First-principles data

monoclinic C2H4N2S2 (P21/c) by CAM-B3LYP => theoretical band gap 6.1 eV
tetragonal Na2MnSnS4 (I-4), constrained to the Na2MnSnSe4 lattice by r2SCAN => largest spin moment on one atom 4.409 μB, median energy of the optical transitions 5.946 eV
FeCo3Pd (P1), P1 order by PBEsol => density of states within about 0.4 eV of the Fermi level 1.077 states/eV per atom, spin polarisation near the Fermi level -55.47 %, largest spin moment on one atom 2.674 μB, energy relative to the Cm order -6.941 meV/atom
orthorhombic Zn5MnPt6 (Immm) by PBEsol (remark: not the ground state) => energy of formation -0.5 eV/atom
orthorhombic WCoPt6 (Fmmm) by PET-OMat-S (machine-learned potential) => shear modulus (Hill average) 91.61 GPa, Young's modulus (Hill average) 244.5 GPa, Poisson's ratio (Hill average) 0.334, longitudinal speed of sound in a polycrystal 4.345 km/s, transverse speed of sound in a polycrystal 2.168 km/s, elastic Debye temperature 293.3 K
C2N2Se (Cmce), at 2 GPa by HISS => theoretical band gap 5.1 eV
monoclinic TaPtS4 (P2/m) by optB88-vdW => theoretical band gap 0.0 eV
C4H16B5NO11 (P1), +1.5% biaxial strain in the (001) plane, other dimensions held by HSE06+D3 (remark: doubtful) => hole mass (harmonic mean over directions) 8.998 m_e
YSb2O4Cl (P4/mmm) by PBEsol => mean electron mass 0.26 m_e
tetragonal Nb5Si3 (I4/mcm), under an applied pressure of 8 GPa by PBEsol => volume 15 Å³/atom; vs measured: Nb5Si3 (I4/mcm) at ambient pressure: volume 16.03 Å³/atom (diffraction)
orthorhombic Mg5BeNiSe8 (Immm) by HSE06 => theoretical smallest direct gap 0.910 eV
hexagonal Sc3O (P6322) by WC => theoretical band gap 0.0 eV
orthorhombic Ni3Au3Ga2 (Pmmm) by PBEsol => elastic Debye temperature 258.5 K
Sn5SSe9 (P3m1) by r2SCAN => mean electron mass 0.35 m_e
RbInBiH (R3m) by PBEsol => energy of formation -0.2 eV/atom
monoclinic H8NC3Cl (P21/c) by r2SCAN => theoretical smallest direct gap 6.227 eV
monoclinic La2CuSi2 (C2/m) by PET-OMAD-S (machine-learned potential) => lowest optical phonon at the zone centre (negative if imaginary) 82.60 cm⁻¹
orthorhombic CO2 (Cmce), under an applied pressure of 1 GPa by SOGGA11 => mean electron mass 1.77 m_e
orthorhombic ordered MgTe0.2Se0.8 (Immm) by r2SCAN => energy of formation -1.3 eV/atom
tetragonal SrTaNO2 (P4mm) by PBEsol => bulk modulus 155 GPa
rhombohedral ordered Sn0.125Si0.875C (R3m), +2% isotropic strain within the (0001) plane by PBEsol => volume 11 Å³/atom
cubic InNiF3 (Pm-3m) by LDA => largest spin moment on one atom 1.516 μB
orthorhombic AgPS (Pnma), under an applied pressure of 1.5 GPa by PBEsol => density of states within about 0.4 eV of the Fermi level 0.067 states/eV per atom
MgCdZn2Se4 (I-42m) by AM05 => volume 25 Å³/atom